Simulation summary

- OPb (#42): hybrid DFT (HSE06) theoretical minimum direct band gap 2.98 eV, theoretical band gap with SOC 2.57 eV, theoretical smallest direct gap including spin–orbit coupling (SOC) 2.83 eV [measured: OPb (P4/nmm): smallest direct gap = 2.84 eV (300 K, optical absorption); OPb (α, P4/nmm): band gap = 1.96 eV (direct)]